CdP2 (P41212): calculated and measured properties

### Band gap
| source | value | notes |
|---|---|---|
| experiment | 2.06 eV | single crystal, 300 K |
| experiment | 2.02 eV | single crystal, 293 K |
| r2SCAN+rVV10 | 1.61 eV | calculated |
| HSE06 hybrid DFT | 2.13 eV | calculated |
| G₀W₀@r2SCAN | 2.20 eV | calculated |

### Volume
| source | value | notes |
|---|---|---|
| experiment | 23.04 Å³/atom | diffraction |
| r2SCAN+rVV10 | 23.07 Å³/atom | calculated |